Calculated properties

O8 Sc1 Si2 Ta1 (I4̄m2, No. 119) (under uniaxial strain of -2% in the [001] direction) was studied in PBE, where its average volume per atom equals 10.6 Å³ per atom.

Within PBEsol, Ge2 Ni1 Pt1 (Pmc2₁, No. 26) (biaxially strained by +3.6% in the (001) plane) is found to have an average volume per atom of 15.5 Å³ per atom.

Experimentally, Se1 Tl1 (I4/mcm) has a volume of 28.02 Å³/atom (diffraction). Se1 Tl1 (P6₃/mmc, No. 194) was studied in rSCAN, where its average volume per atom equals 33.1 Å³ per atom.

In experiments on CdS (P63mc), the volume is 25.12 Å³/atom (diffraction). wurtzite CdS (P6₃mc, No. 186) was studied in PBE, where its average volume per atom equals 26.2 Å³ per atom.

When unstrained Co1 Mn1 P1 (Pnma) is measured, the volume is 11.64 Å³/atom (diffraction). Co1 Mn1 P1 (Pnma, No. 62) (biaxially strained by -1.5% in the (100) plane) was studied in PBEsol, where its average volume per atom equals 10.7 Å³ per atom.

O6 Sc1 Sn2 Ta1 (Amm2, No. 38) was studied in MACE-MPA-0 (machine-learned potential), where its average volume per atom equals 14.5 Å³ per atom.

Within r2SCAN, Pt2 Si1 Sn1 (Pmn2₁, No. 31) (biaxially strained by -1% in the (001) plane) is found to have an average volume per atom of 17.1 Å³ per atom.

Measurements on Cl6 Sn1 Tl2 (Fm-3m) find a volume of 27.53 Å³/atom (diffraction). Within MACE-MPA-0 (machine-learned potential), Cl6 Sn1 Tl2 (Fm3̄m, No. 225) is found to have an average volume per atom of 29.7 Å³ per atom.

In the lab, unstrained Si3N4 (P63/m) shows a volume of 10.42 Å³/atom (diffraction). willemite-II Si₃N₄ (biaxially strained by +1.2% in the (111) plane) was studied in GFN1-xTB (tight binding), where its average volume per atom equals 10.6 Å³ per atom.

Ge1 O6 Si2 (C222, No. 21) (under uniaxial strain of -1.5% in the [001] direction) was studied in rigid-ion Morse (force field), where its average volume per atom equals 14.8 Å³ per atom.

Within MACE-MPA-0 (machine-learned potential), B8 Co1 Fe5 Ni2 (Pm, No. 6) (under uniaxial strain of +1% in the [100] direction) is found to have an average volume per atom of 7.9 Å³ per atom.

Within PW91, Ag3 Au1 Cu2 Sn2 (Pm, No. 6) (biaxially strained by +1.5% in the (010) plane) is found to have an average volume per atom of 18.2 Å³ per atom.

Within PET-OMAD-S (machine-learned potential), Al4 In2 N1 Sb5 (P3m1, No. 156) is found to have an average volume per atom of 27.4 Å³ per atom.

Ag3As (Pmm2) (-2% biaxial strain in the (001) plane) was studied in r2SCAN, where its average volume per atom equals 17.7 Å³ per atom.

Ruddlesden-Popper Sr₂ZrO₄ was studied in rigid-ion Morse (force field), where its average volume per atom equals 15.8 Å³ per atom.

Within rVV10, Br1 Sb1 Sn1 (P3m1, No. 156) (remark: doubtful: it relaxed to a cell whose proportions differ from the given one's by over 8%) is found to have an average volume per atom of 33.3 Å³ per atom.

In experiments on unstrained Cu (Fm-3m), the volume is 11.50 Å³/atom (diffraction). Cu (under uniaxial strain of +1.6% in the [110] direction) was studied in EAM (force field), where its average volume per atom equals 11.9 Å³ per atom.

O6 Si2 Sn1 (C222, No. 21) (pressurized to 7.5 GPa) was studied in r2SCAN, where its average volume per atom equals 14.7 Å³ per atom.

La2RuAlO6 (R-3) was studied in PBE, where its average volume per atom equals 11.9 Å³ per atom.

When W (Im-3m) is measured, the volume is 15.85 Å³/atom (298 K, diffraction). Within PW91, hcp W is found to have an average volume per atom of 16.5 Å³ per atom.

Within PBEsol, In1 O3 Sc1 (R32, No. 155) is found to have an average volume per atom of 12.2 Å³ per atom.

Within PBEsol, Ge1 Pb2 Si5 (Cm, No. 8) is found to have an average volume per atom of 24.4 Å³ per atom.

Experiment gives ZrO2 (Fm-3m) at ambient pressure a volume of 10.99 Å³/atom (diffraction). c-ZrO₂ (pressurized to 3 GPa) was studied in MACE-MPA-0 (machine-learned potential), where its average volume per atom equals 11.3 Å³ per atom.

CuPt-ordered InGaAs2 (R3m) (+0.5% uniaxial strain along [0001]) was studied in vdW-DF-cx, where its average volume per atom equals 26.4 Å³ per atom.

Within PBEsol, Cd3 Pd3 Sb2 (Pm, No. 6) (biaxially strained by +3% in the (010) plane) is found to have an average volume per atom of 19.6 Å³ per atom.

Al1 Mg2 Nb1 S6 (R3, No. 146) was studied in PBE, where its average volume per atom equals 20.4 Å³ per atom.

Ge1 Si1 (Ama2, No. 40) was studied in PBE+rVV10L, where its average volume per atom equals 21.7 Å³ per atom.

In the lab, Bi1 O3 Sc1 (C2) shows a volume of 13.73 Å³/atom (diffraction). Bi1 O3 Sc1 (P3m1, No. 156) was studied in PBEsol, where its average volume per atom equals 13.1 Å³ per atom.

Ag1 Ga1 Se1 Te1 (P4mm, No. 99) was studied in PBEsol, where its average volume per atom equals 21.4 Å³ per atom.

Si6GeSn5 (P3m1) (-2% biaxial strain in the (0001) plane) was studied in PBE, where its average volume per atom equals 26.0 Å³ per atom.

Within PBEsol, B1 C1 Co1 (P6̄m2, No. 187) (pressurized to 1.5 GPa) is found to have an average volume per atom of 7.5 Å³ per atom.

Within rev-vdW-DF2, WMoO4 (Cm) (at 2 GPa) is found to have an average volume per atom of 11.0 Å³ per atom.